Calculated properties

| formula | symmetry | case | experiment | functional | remark | atomic volume [Å³/atom] |
|---|---|---|---|---|---|---|
| Pb2Sn2MgS5 | R3m | at 4 GPa | - | DFT-PBEsol | - | 22.0 |
| MgS | P6₃mc | - | MgS (Fm-3m): volume = 17.61 Å³/atom (diffraction) | DFT-PBEsol | - | 22.5 |
| BiSrRaSbO₆ | F4̄3m | - | - | PET-MAD-S 1.6 (machine-learned potential) | - | 15.9 |
| Mo₃CAs | Cmcm | +1% biaxial strain in the (001) plane | - | r²SCAN+SOC | - | 13.8 |
| C₁₀H₂I₂O₂S₂ | P2₁/c | - | volume = 16.37 Å³/atom (93 K, diffraction) | CHGNet 0.3.0+D3(BJ) (machine-learned potential) | - | 15.3 |
| NiFe₂W | P4/mmm | -0.8% biaxial strain in the (001) plane | - | DFT-r2SCAN | - | 11.8 |
| AuSi4Sb2 | C2/m | +1% biaxial strain in the (001) plane | - | HISS | - | 21.6 |
| SrS3 | Aea2 | -2.4% biaxial strain in the (001) plane | - | DFT (LDA) | - | 22.5 |
| Sb₂PTe₃ | Cm | +0.5% uniaxial strain along [001] | - | SevenNet-0+D3(BJ) (machine-learned potential) | doubtful: the cells may differ in a second way, such as a distortion that only some of them made, so their differences needn't come from the stated change | 28.7 |
| AlCuTi₄ | P4/mmm | - | - | DFT-PBEsol | - | 15.5 |
| Ir₃Fe | P6₃/mmc | - | - | DFT-r2SCAN | not the ground state | 13.8 |
| chalcopyrite AlCuSe₂ | - | +1.5% biaxial strain in the (100) plane | unstrained AlCuSe2 (I-42d): volume = 21.54 Å³/atom (diffraction) | DFT-PBEsol | - | 21.6 |
| CoNi4Si10 | C2/m | -3% uniaxial strain along [001] | - | DFT-r2SCAN | - | 12.6 |
| PdGe₂ | Cmce | +4.5% uniaxial strain along [001] | - | CHGNet 0.3.0 (machine-learned potential) | - | 17.7 |
| SeO2 | P42/mbc | - | volume = 14.65 Å³/atom (173 K, diffraction) | SevenNet-0+D3(BJ) (machine-learned potential) | - | 14.7 |
| Pb₃Mg₂SSe₄ | R3m | - | - | PET-OMat-S (machine-learned potential) | - | 33.4 |
| ZnHg₂PbTe₄ | P4̄m2 | - | - | DFT-r2SCAN | - | 36.3 |
| Hf₃GeO₈ | Cmmm | - | - | SevenNet-0 (machine-learned potential) | - | 10.6 |
| IrMn₃ | I4/mmm | - | - | DFT-PBEsol | - | 11.4 |
| SnCaCl₄ | C2/m | +2.4% biaxial strain in the (100) plane | - | r²SCAN+rVV10 | - | 28.9 |
| ZrMgTe₂ | P6₃/mmc | - | - | r²SCANh | - | 25.1 |
| In3Al3As2Sb4 | P3m1 | - | - | SG4 | - | 29.6 |
| CdS | P6₃mc | started as P63mc | CdS (F-43m): volume = 24.81 Å³/atom (diffraction) | SevenNet-l3i5 (machine-learned potential) | - | 26.2 |
| rock-salt YN | Fm-3m | - | volume = 14.50 Å³/atom (diffraction) | DFT-PBEsol | - | 14.3 |